First-principles data

At the PBEsol level, LiVO2 [R-3m, #166] shows an average volume per atom of 8 Å³/atom.
At the PBEsol level, galena (lead sulphide) [Fm-3m, #225] shows an average volume per atom of 26 Å³/atom. Measurements on PbS (Fm-3m) find a volume of 25.86 Å³/atom (120 K, diffraction).
At the MACE-MPA-0 (machine-learned potential) level, Ca4Hf3ZrS12 [Pm, #6] shows an average volume per atom of 22 Å³/atom.
At the SevenNet-0 (machine-learned potential) level, BePdF6 [R-3, #148] shows an average volume per atom of 11 Å³/atom.
According to MACE-MPA-0 (machine-learned potential), Na2TaNbO6 [C2, #5] has an average volume per atom of 14 Å³/atom.
According to PBEsol, SrAg2Au3 [Cmmm, #65] has an average volume per atom of 21 Å³/atom.
At the MACE-MPA-0 (machine-learned potential) level, Ta3Zr2NbN3 [Cm] shows an average volume per atom of 14 Å³/atom.
At the PET-OMAD-S (machine-learned potential) level, Ga4Sb3As [P-43m, #215] shows an average volume per atom of 27 Å³/atom.